hexagonal Sb₂Te (P-3m1, trigonal) | r²SCAN+D4 | cell volume per atom 32.0 A^3/atom
Ag1 Cl6 Cs2 Hg1 (I4/mmm, tetragonal) | r²SCAN+rVV10 | cell volume per atom 29.0 A^3/atom
FeVWO7 (R3) | r²SCAN+U | cell volume per atom 17.6 A^3/atom
Ca1 Fe2 O5 Pb1 (Amm2, orthorhombic) | r²SCAN | cell volume per atom 12.3 A^3/atom
yttrium borate (Cm, monoclinic) | r²SCAN | cell volume per atom 10.8 A^3/atom; vs experimental value: YBO3 (Cmcm): volume 10.89 Å³/atom (diffraction)
Cl6 Nb1 S2 Ta1 (P-1, triclinic) | r²SCAN+rVV10 | cell volume per atom 25.3 A^3/atom
thallium triiodide (Pnma, orthorhombic) | r²SCAN+rVV10 | cell volume per atom 39.4 A^3/atom
Br6 Rb2 Tc1 (Fm-3m, cubic) | r²SCAN+rVV10 | cell volume per atom 31.3 A^3/atom
Tl2PdPtF6 (Fm-3m) | GGA-PBE | cell volume per atom 17.0 A^3/atom
Cs1 Mn4 Sb3 (P4/mmm, tetragonal) | r²SCAN+rVV10 | cell volume per atom 27.9 A^3/atom
As2 Ba1 O6 (I4₁22, tetragonal) | r²SCAN | cell volume per atom 13.4 A^3/atom
Ti3Cu (Pm-3m) | r²SCAN | cell volume per atom 15.6 A^3/atom; vs experimental value: Ti3Cu (P4/mmm): volume 15.53 Å³/atom (diffraction)
Bi3 Lu5 Mo1 (P6₃/mcm, hexagonal) | r²SCAN | cell volume per atom 25.3 A^3/atom
Ag1 Pb1 Sb1 Se3 (Cm, monoclinic) | r²SCAN+rVV10 | cell volume per atom 25.6 A^3/atom
Cd1 O2 Sr1 (I4₁/amd, tetragonal) | HSE | cell volume per atom 15.0 A^3/atom
TaFeB (P-62m), no spin | r²SCAN | cell volume per atom 10.8 A^3/atom